Simulation summary

compound	space group	case	experiment	functional	result
HfTiO4	C2/m	(100) surface, 15.0 Å film	-	DFT (PBEsol)	surface energy 1.27 J/m²
CaC₂-II	#15	(010) surface plane, 4.1 Å thick film	-	DFT (PBEsol)	ionization energy 5.87 eV
BaSrTi₂O₆	#38	O-site N (site 3 of 3), doped with 16.7% nitrogen	-	DFT (r2SCAN)	net spin moment of the cell 1 μB; largest spin moment on one atom 0.611 μB
WSiGe	#65	(010) surface plane, 15.9 Å thick film	-	DFT (LDA)	mean distance to the nearest neighbour 2.572 Å; distance between the film's outermost nuclei 15.13 Å; shortest distance between two atoms 2.401 Å
Mn₂P	#189	-	volume 12.26 Å³/atom (diffraction)	DFT (PBEsol)	volume 11.1 Å³ per atom
ordered AlAs₀.₅Sb₀.₅	#160	-	-	DFT (PBEsol)	theoretical smallest direct gap 0.338 eV
PdNiSi2	P21/m	(010) surface, 5.1 Å film	-	DFT (PBE)	surface energy 1.43 J/m²
BaSrTiHfO₆	#82	(100) surface plane, 5.7 Å thick film	-	DFT (PBEsol)	mean distance to the nearest neighbour 2.015 Å; distance between the film's outermost nuclei 4.782 Å; shortest distance between two atoms 1.765 Å
SnSTe	#156	2D sheet, 1-layer	-	DFT (LDA)	density of states within about 0.2 eV of the Fermi level 0.418 states/eV per atom
InGa₃AlP₅	#160	-	-	DFT (PBEsol)	elastic constant C13 41.34 GPa; elastic constant C33 163.7 GPa; elastic constant C44 39.60 GPa; Poisson's ratio (Hill average) 0.262; Vickers hardness (empirical estimate) 6.868 GPa; longitudinal speed of sound in a polycrystal 5.965 km/s
MgZnIn4O8	F-43m	-	-	r²SCAN+D4	volume 12.6 Å³ per atom
ordered InP₀.₅Sb₀.₅	#166	(112̄0) surface plane, 4.0 Å thick film	-	DFT (r2SCAN)	density of states within about 0.2 eV of the Fermi level 0.176 states/eV per atom
W4GeSi7	Amm2	neutral Si vacancy (site 5 of 5), 24-atom cell	-	DFT (r2SCAN)	mean outward shift of the defect site's first shell of neighbours -0.025 Å; largest shift of a host atom 0.137 Å
ordered InP₀.₂As₀.₈	#119	(100) surface plane, 8.6 Å thick film	-	DFT (LDA)	electron affinity 4.23 eV
Fe₂PtPd	#47	(110) surface plane, 6.5 Å thick film	-	DFT (LDA)	density of states within about 0.2 eV of the Fermi level 0.947 states/eV per atom; largest spin moment on one atom 2.901 μB
SnSi5C6	P3m1	-	-	DFT (PBE)	theoretical widest gap near the Fermi level 0.374 eV; theoretical gap between filled and empty levels 0.374 eV
In₃Ga₂P₃As₂	#8	-	-	hybrid DFT (HSE06)	theoretical widest gap near the Fermi level 0.969 eV; theoretical gap between filled and empty levels 0.969 eV
Pt₂NiPd₂	#8	-	-	PET-OMat-S (machine-learned potential)	bulk modulus 193 GPa
Mg₂ZnO₃	#10	neutral Mg vacancy defect (site 1 of 3), 24-atom supercell, elemental reference states	-	DFT (LDA)	formation energy 8.27 eV
MgZrRuIn	#99	-	-	DFT (PBEsol)	lattice constant a 3.272 Å; lattice constant c 7.008 Å; density 7.337 g/cm³; mean distance to the nearest neighbour 2.805 Å; shortest distance between two atoms 2.706 Å
Sc₃GaO₆	#146	-	-	DFT (PBE)	theoretical band gap 4.30 eV
BiSc3Se2Te3S	-	neutral Te vacancy (next to 3 Sc) in a sheet, 20-atom cell	-	DFT (PBE)	height between the outermost atoms 6.927 Å; mean outward shift of the defect site's first shell of neighbours 0.271 Å; largest shift of a host atom 0.286 Å
Ge2Sb2Te5	Cm	Al substituting for Ge (site 2 of 2), 1 in 8	-	PET-OMat-S (machine-learned potential)	substitution energy -0.33 eV
Mg₅ZnO₆	#65	neutral Mg vacancy defect (site 3 of 3), cell size N_atoms = 24	-	MS2	largest spin moment on one atom 0.211 μB